- Ga4P3As (space group Amm2): GFN1-xTB (tight binding) volume 23 Å³ per atom
- monoclinic Hf₂MoWO₁₀ (space group Cm): CHGNet 0.3.0 (machine-learned potential) volume 14 Å³ per atom
- tetragonal GaScPN (space group I4̄m2): MACE-MPA-0 (machine-learned potential) volume 15 Å³ per atom
- NaNbO3 (space group Pm-3m): SevenNet-0 (machine-learned potential) volume 13 Å³ per atom; vs experiment: volume = 12.24 Å³/atom (diffraction)
- rhombohedral elemental bismuth (space group R3̄m): PET-OMat-S (machine-learned potential) volume 37 Å³ per atom; vs experiment: volume = 35.07 Å³/atom (78 K, diffraction)
- marcasite FeTe2 (space group Pnnm): SevenNet-l3i5 (machine-learned potential) volume 21 Å³ per atom; vs experiment: volume = 21.44 Å³/atom (diffraction)
- rhombohedral GeSb₂Te₄ (GST-124) (space group R3̄m): DFT (PBE) volume 31 Å³ per atom
- HfTiV2O8 (space group Pm): DFT (PBE) volume 17 Å³ per atom
- hexagonal-diamond Ge (space group P63/mmc): PET-OMAD-S (machine-learned potential) volume 23 Å³ per atom; vs experiment: Ge (Fd-3m): volume = 22.63 Å³/atom (298 K, diffraction)
- monoclinic NiCuAl (space group Cm): PET-OMat-S (machine-learned potential) volume 12 Å³ per atom
- cubic Ca₂ZrHfO₆ (space group Fm3̄m): DFT (PBEsol) volume 14 Å³ per atom
- geikielite (magnesium titanium trioxide): MACE-MPA-0 (machine-learned potential) volume 11 Å³ per atom; vs experiment: volume = 10.26 Å³/atom (diffraction)
- In2WO6 (space group P42/mnm): r2SCAN meta-GGA volume 12 Å³ per atom
- tetragonal Zr₂Ag (space group I4/mmm): PET-MAD-S 1.6 (machine-learned potential) volume 21 Å³ per atom; vs experiment: volume = 21.08 Å³/atom (diffraction)
- B2 muriate of potash: PET-OMat-S (machine-learned potential) volume 28 Å³ per atom; vs experiment: KCl (Fm-3m): volume = 31.15 Å³/atom (diffraction)
- orthorhombic In₂Ga₂SbP₃ (space group Cmm2): MACE-MPA-0 (machine-learned potential) volume 26 Å³ per atom
- demicheleite-(I) (bismuth thioiodide): MACE-MPA-0 (machine-learned potential) volume 34 Å³ per atom; vs experiment: volume = 29.62 Å³/atom (diffraction)
- Hf3SiO8 (space group R-3): DFT (PBE) (remark: doubtful) volume 11 Å³ per atom
- Co4Al3Fe (space group Im-3m): DFT-LDA volume 11 Å³ per atom
- orthorhombic YInSc₂N₄ (space group Pmm2): DFT-LDA volume 12 Å³ per atom
- bcc elemental iron (space group Im3̄m): r2SCAN meta-GGA volume 12 Å³ per atom; vs experiment: volume = 11.73 Å³/atom (diffraction)
- NaPd3 (space group I4/mmm): DFT (PBEsol) volume 15 Å³ per atom
- fergusonite LaNbO4 (space group C2/c): SevenNet-0 (machine-learned potential) (remark: doubtful: this method may have relaxed the cell to another structure than the given one) volume 15 Å³ per atom; vs experiment: volume = 13.95 Å³/atom (diffraction)
- trigonal Si₆Sn₅Ge (space group P31m): r2SCAN meta-GGA volume 26 Å³ per atom